DFT results

| crystal | symmetry | lab value | functional | remark | calculated Eg [eV] |
|---|---|---|---|---|---|
| V4YLa3O16 | C222, orthorhombic | - | HSE06 | - | 4.56 |
| C4H18CaCl2O8 | C2/c, monoclinic | - | HSE06 | - | 6.92 |
| C16H20O3 | P-1, triclinic | - | HSE06 | - | 2.86 |
| C19H17NO2 | P-1, triclinic | - | r²SCAN+rVV10 | - | 3.66 |
| Ga5Ni3Ca2 | Ibam, orthorhombic | - | r2SCAN | - | 0.00 |
| Sc6GeAs2Te3 | C2/m, monoclinic | - | r2SCAN | - | 0.00 |
| Zn4B6O12Se | I-43m, cubic | band gap 4.42 eV (optical) | GW (G0W0 from r²SCAN) | - | 7.21 |
| CoAgRbBr4 | P2_1/m, monoclinic | - | r²SCAN+U+rVV10 | - | 2.54 |
| SnNi2Dy6 | Immm, orthorhombic | - | r2SCAN | 4f levels left out | 0.00 |
| SnMn2Tl2Se6 | C2/m, monoclinic | - | HSE06 | - | 0.00 |
| Ni5Mg7Ca | Imm2, orthorhombic | - | r2SCAN | - | 0.00 |
| CrPdLiO4 | Imma, orthorhombic | - | HSE06 | - | 2.31 |
| Np2CmO6 | P-3m1, trigonal | - | HSE06 | - | 0.38 |
| Al(NO3)3·6H2O | C2/c, monoclinic | - | HSE06 | - | 5.70 |
| In2CdF4 | I4/mmm, tetragonal | - | HSE06 | - | 1.16 |
| ZnLuKS3 | Cmcm, orthorhombic | - | HSE06 | - | 3.73 |
| Ni3MnSr2As4 | P-4m2, tetragonal | - | HSE06 | - | 0.00 |
| C9H13NO3S2 | Pmn2_1, orthorhombic | - | HSE06 | - | 4.55 |
| CrLi6H8 | Fm-3m, cubic | - | r2SCAN | - | 0.00 |
| CaC2O4 | C2/m | - | HSE06 | - | 4.94 |
| Zr5Te8 | C2/m, monoclinic | - | HSE06 | - | 0.00 |
| SnPu2Tl3Te6 | C2/m, monoclinic | - | r²SCAN+rVV10 | - | 0.00 |
| CrTlGeSe3 | P2_1/m, monoclinic | - | HSE06 | - | 0.38 |
| palladium(II) hexafluoroantimonate | P-1, triclinic | - | HSE06 | - | 2.87 |